DFT results

According to DFT-PBEsol, NbTiS4 [C2/m, No. 12] has a density of states N(E) averaged over approximately EF ± 0.4 eV of 0.359 states/eV per atom. According to DFT-PBEsol, Co6BSiGe [P-6, No. 174] (FM state) (remark: doubtful) has a magnetic moment of 0.52 μ_B/atom. At the B3PW91 level, Cd6S5Se [P31m, No. 157] shows a computed smallest direct gap of 2.391 eV. At the DFT-PBEsol level, Cu6Ti2B [Fm-3m, No. 225] shows a density of states N(E) averaged over approximately EF ± 0.2 eV of 1.136 states/eV per atom. At the r2SCAN+rVV10 level, Sn2SeTe [Pmn21, No. 31] (uniaxial [100] strain of +1.6%) shows an atomic volume of 30.1 Å^3/atom. According to DFT (LDA), Co6MoTi [Fm-3m, No. 225] has a density of states N(E) averaged over approximately EF ± 0.2 eV of 0.956 states/eV per atom. According to DFT-r2SCAN, Cu2Au8Mn [C2/m, No. 12] ((100)-plane biaxial strain: +1.5%) has a computed Eg of 0.00 eV. At the DFT (LDA) level, Pt6MnMg5 [Immm, No. 71] (remark: not the ground state) shows a density of states N(E) averaged over approximately EF ± 0.4 eV of 0.276 states/eV per atom, a spin polarization ratio near the Fermi energy of -6.20 % and a max. atomic spin moment ms of 3.679 μB. According to DFT-PBEsol, Ti2O3 [Ia-3, No. 206] (in the unit cell of Mn2O3) has a single-crystal elastic constant C44 of 63.46 GPa, a max. atomic spin moment ms of 0.768 μB, a Poisson's ratio from the Hill-averaged bulk and shear moduli of 0.372, an isotropic aggregate VP of 8.035 km/s, an isotropic aggregate VS of 3.623 km/s and a Debye temperature from elastic constants of 559.1 K. As measured, unstrained Ti2O3 (corundum, R-3c) has a Debye temperature of 674 K (calorimetric). As measured, unstrained Ti2O3 (α-Al2O3 type, R-3c) has a Poisson's ratio of 0.303 (300 K, Hill average of single-crystal constants, ultrasonic pulse), a longitudinal speed of sound of 8.535 km/s (296 K, Hill average of single-crystal constants, ultrasonic pulse) and a transverse speed of sound of 4.529 km/s (300 K, Hill average of single-crystal constants, ultrasonic pulse). According to DFT-HSE06, Ga3Fe [P42/mnm, No. 136] (uniaxial [100] strain of -0.75%) has a computed smallest direct gap of 1.562 eV, an energy difference ΔE with respect to the unstrained lattice of 0.568 meV per atom and a uniaxial stress (+ tensile, − compressive) of -1.374 GPa. According to MACE-MPA-0 (machine-learned potential), Hg3S2Se [R3m, No. 160] has a softest optical mode frequency at q = 0 (negative if unstable) of 21.99 1/cm. At the vdW-DF2 level, Cu5CoPd3Pt [Pmm2] shows a magnetic moment of 0.20 μ_B/atom. At the LAK level, Al4CO4 [Cmc21, No. 36] shows an atomic volume of 12.5 Å^3/atom. As measured, it has a volume of 12.46 Å³/atom (diffraction). At the DFT-HSE06 level, Ga3Sc5N8 [Cmm2, No. 35] shows a D_calc of 5.314 g/cm3, an average nearest-neighbor distance ⟨dNN⟩ of 2.169 Å, a cell length a of 6.228 Å, a lattice parameter b of 8.860 Å and a unit-cell parameter c of 6.184 Å. According to HSE06+D3, C5FeO5 [C2/c, No. 15] has a cell length a of 11.73 Å, a lattice parameter b of 6.744 Å, a unit-cell parameter c of 9.307 Å, a D_calc of 1.859 g/cm3, an average nearest-neighbor distance ⟨dNN⟩ of 1.202 Å and a conventional unit cell angle β of 108.1 deg. Measurements on C5FeO5 (C2/c) find a = 11.71, b = 6.8, c = 9.28 Å (X-ray diffraction, on the paper's own axes). According to PBEsol0, Zn4SbP3Br4 [Cm, No. 8] (in the unit cell of Zn4SbP3I4) has a computed Eg of 1.30 eV. At the r2SCAN-L level, CrMo2W2C5 [Amm2, No. 38] shows a density of states N(E) averaged over approximately EF ± 0.2 eV of 0.207 states/eV per atom. At the DFT-PBEsol level, Ag7Bi3 [C2/m] shows a Debye temperature from elastic constants of 146.5 K. At the CAM-B3LYP level, Mg6TiO8 [Fm-3m] shows a softest optical mode frequency at q = 0 (negative if unstable) of 190.1 1/cm. At the MACE-MPA-0 (machine-learned potential) level, AlTaK2O6 [P4/mmm, No. 123] (P4/mmm-ordered, unlike-pair fraction 67%) shows an atomic volume of 12.5 Å^3/atom. According to DFT-PBEsol, NiMn2Si [I4/mmm, No. 139] has a magnetic moment of 0.77 μ_B/atom. At the OFR2 level, In2B2As3Sb [Fmm2, No. 42] (at 1 gigapascals) shows a density of states N(E) averaged over approximately EF ± 0.2 eV of 0.055 states/eV per atom. At the DFT-r2SCAN level, V2Ta3Nb2C7 [R3m] (+0.8% uniaxial strain along [0001]) shows a density of states N(E) averaged over approximately EF ± 0.4 eV of 0.390 states/eV per atom, an energy difference ΔE with respect to the unstrained lattice of 0.953 meV per atom and a uniaxial stress (+ tensile, − compressive) of 3.697 GPa. According to PET-OMat-S (machine-learned potential), Cu2Rh3Lu3Mg [Amm2, No. 38] ((001)-plane biaxial strain: -1.6%) has an energy difference ΔE with respect to the unstrained lattice of 4.342 meV per atom and an average in-plane stress (σxx + σyy)/2 (tensile > 0) of -2.406 GPa.